Calculated properties

Formula; Space group; Case; Functional; Remark; Result; experimental value
LaRhNi; No. 74; -; GGA-PBEsol; -; "longitudinal wave velocity of the polycrystalline aggregate 4.365 km/s; transverse elastic wave velocity in the polycrystal 1.970 km/s; elastic-constant Debye temperature T_D 257.7 K"; -
monoclinic AgCNS; -; at 8 GPa; GGA-PBEsol; -; "length of lattice vector a 7.750 Å; length of lattice vector b 7.513 Å; unit-cell parameter c 7.767 Å; D_calc 4.877 g/cc; mean NN distance 1.514 Å; shortest C–X distance (X in the first shell) 1.169 Å"; "AgCNS (C2/c): a = 8.774, b = 7.972, c = 8.182 Å (X-ray diffraction, on the paper's own axes); AgCNS (C2/c) at ambient pressure: density 3.746 g/cm³"
MgZnGeSiP4; No. 82; -; r2SCAN+D3(BJ)-ATM; -; CBM effective mass 0.49 m0; -
CuAu-ordered AlGaN2; -; -; PET-OMAD-S (machine-learned potential); -; volume 10.9 Å^3/atom; -
Cd2SnSiSb4; No. 82; -; SevenNet-l3i5 (machine-learned potential); -; "G_VRH 10.74 GPa; aggregate Young's modulus Y (VRH) 29.45 GPa; c11 49.51 GPa; c12 34.26 GPa; c13 32.07 GPa; c33 46.70 GPa"; -
Cs2Cd2SSe2; C2/m; -; GGA-PBEsol; -; "minimum optical phonon frequency ω_min at the Γ point (imaginary modes negative) 26.34 1/cm; orientationally averaged electronic relative permittivity ε_r,∞ 5.363; zero-frequency electronic refractive index (directional average) 2.316"; -
GeSi6C; No. 156; +1.5% biaxial strain in the (0001) plane, other dimensions held; PET-MAD-S 1.6 (machine-learned potential); -; minimum optical phonon frequency ω_min at the Γ point (imaginary modes negative) 84.47 1/cm; -
InGa3P2As2; No. 156; at 2 GPa; HSE06 hybrid DFT; -; (V − V_0)/V_0 -2.526 %; -
MgPbHg2S4; No. 8; -; SevenNet-l3i5 (machine-learned potential); without LO-TO splitting; highest Γ-point phonon frequency 330 1/cm; -
CuCNTe; P63mc; -; r2SCAN meta-GGA; -; formation enthalpy 0.30 eV per atom; -
TiRhP; No. 189; -; DFT-LDA; -; electronic DOS in a window of about ±0.2 eV centered on the Fermi energy 0.566 states/eV per atom; -
barium zinc oxide; No. 152; -; DFT-LDA; -; calculated VBM–CBM gap 2.30 eV; -
YAl3Si2O10; No. 34; -; SevenNet-l3i5 (machine-learned potential); -; volume 12.5 Å^3/atom; -
CsMg4P3; No. 123; -; GGA-PBEsol; doubtful; CBM effective mass 0.35 m0; -
Hg2Zn3S2Te3; No. 44; -2% uniaxial strain along [100]; GGA-PBEsol; without LO-TO splitting; highest Γ-point phonon frequency 273 1/cm; -
Ir2MgGa; No. 225; -; MS0; -; volume 13.8 Å^3/atom; -